First-principles data

PBE+D3 run on rhombohedral CdSiN2 (space group R3m), on the lattice of ZnSiN2 finished: computed electronic band gap = 0.2 eV
r2SCAN run on tetragonal ZnO (space group P4/mmm) (remark: doubtful: so small a gap may close between the k-points) finished: computed electronic band gap = 0.1 eV [experiment: ZnO (phase not stated): band gap = 3.35 eV (bulk, listed as optical band gap)]
PBEsol run on Pb2SeTe (space group Pmc21), +3% biaxial strain in the (100) plane finished: computed electronic band gap = 0.4 eV [experiment: unstrained PbSe0.5Te0.5 (alloy, Fm-3m): band gap = 0.3 eV (300 K, optical gap)]
HSE06 run on B1 BaSe, +1.6% biaxial strain in the (001) plane finished: computed electronic band gap = 2.9 eV [experiment: unstrained BaSe (Fm-3m): band gap = 3.7 eV]
PBEsol run on cubic Ba2ZrTiO6 (space group Fm-3m) finished: computed electronic band gap = 2.1 eV [experiment: Ba2ZrTiO6 (alloy, Pm-3m): band gap = 3.3 eV (diffuse reflectance)]
PBE run on tetragonal Sr2PbTiO6 (space group P4mm) finished: computed electronic band gap = 0.6 eV
LDA run on orthorhombic VTe (space group Cmcm) finished: computed electronic band gap = 0.0 eV
HSE06 run on rhombohedral ordered Sc0.5In0.5N (space group R-3m), at 6 GPa finished: computed electronic band gap = 3.1 eV
PBE run on tetragonal TiWAl2Co2 (space group P-4m2) finished: computed electronic band gap = 0.0 eV
r2SCAN run on monoclinic CoPt2NiSi4 (space group Pm), -3% uniaxial strain along [001] finished: computed electronic band gap = 0.0 eV
PBE+rVV10L run on Cd2SnGeO6 (space group R3) finished: computed electronic band gap = 0.9 eV
HSE06@PBE run on rhombohedral Li2NbBiO6 (space group R-3) finished: computed electronic band gap = 2.5 eV
PBE0 run on rhombohedral ZnTlScO4 (space group R3m) finished: computed electronic band gap = 2.8 eV
PBEsol run on tetragonal Ba2Zr6BCl17 (space group I4/m) finished: computed electronic band gap = 1.1 eV
PBEsol run on hexagonal Nb5MoN6 (space group P-6m2), +0.8% biaxial strain in the (0001) plane finished: computed electronic band gap = 0.0 eV
PBE0@PBE run on rhombohedral ordered Ga1.5Al0.5O3 (space group R3) finished: computed electronic band gap = 5.4 eV [experiment: Ga1.5Al0.5O3 (alloy, monoclinic beta, C2/m): band gap = 5.15 eV (film, XPS energy loss onset)]